Task: estimate the r²SCANh+SOC result for SrCa3Te2S2 (Cmmm, orthorhombic) (+1.5% biaxial strain parallel to (001)).
Answer: calculated band gap 2.6 eV

Task: estimate the DFT-r2SCAN result for InGa3PSb3 (Amm2, orthorhombic) (with the lattice vectors of InGa3PAs3).
Answer: density of states within about 0.2 eV of the Fermi level 0.036 states/eV per atom

Task: estimate the DFT (LDA) result for β-GaS (P63/mmc).
Answer: lowest optical phonon at the zone centre (negative if imaginary) 25.07 cm⁻¹

Task: estimate the DFT-HSE06 result for Nb4AsP3 (C2) (-0.75% biaxial strain in the (001) plane).
Answer: density of states within about 0.2 eV of the Fermi level 0.078 states/eV per atom, energy relative to the unstrained cell 2.617 meV/atom and mean in-plane stress, positive in tension -3.584 GPa

Task: estimate the DFT-HSE06 result for MgHgZn3Se5 (R3m, rhombohedral).
Answer: calculated smallest direct gap 1.302 eV

Task: estimate the DFT-HSE06 result for ilmenite-type ZnSnO3 (R-3) (+2.4% uniaxial strain along [0001]).
Answer: lattice constant a 5.269 Å, lattice constant c 14.46 Å, density 6.653 g/cm³, mean distance to the nearest neighbour 2.036 Å, shortest distance from O to its first shell of neighbours 2.036 Å and longest distance from O to its first shell of neighbours 2.336 Å
Experimentally, unstrained ZnSnO3 (R-3) has a = 5.284, c = 14.091 Å (powder, X-ray diffraction).

Task: estimate the DFT-r2SCAN result for ZnCdSSe (Cm, monoclinic) (+0.5% biaxial strain parallel to (001)).
Answer: lattice constant a 15.20 Å, lattice constant b 4.069 Å, lattice constant c 7.069 Å, density 4.974 g/cm³, mean distance to the nearest neighbour 2.427 Å and shortest distance from S to its first shell of neighbours 2.320 Å

Task: estimate the DFT-r2SCAN result for Cd3Sc3Sb3SeS2 (Cm, monoclinic).
Answer: electron effective mass 0.23 electron masses